DFT results

## RuPd3Ge4 [Pm], +2% biaxial strain in the (001) plane
PET-MAD-S 1.6 (machine-learned potential) results
energy relative to the unstrained cell: 6.710 meV/atom
mean in-plane stress, positive in tension: 3.284 GPa

## trigonal lithium hexafluorostannate [No. 162]
HSE06 results
calculated band gap: 7.77 eV

## tetragonal Gd₃Al [No. 99]
PBEsol+U results
remark: not the ground state
net magnetic moment: 0.00 μB per atom

## NaZnF3 [R3c]
PET-MAD-S 1.6 (machine-learned potential) results
bulk modulus: 79 GPa
experiment: NaZnF3 (Pnma): bulk modulus = 64.98 GPa (powder, synchrotron X-ray diffraction in a diamond anvil cell)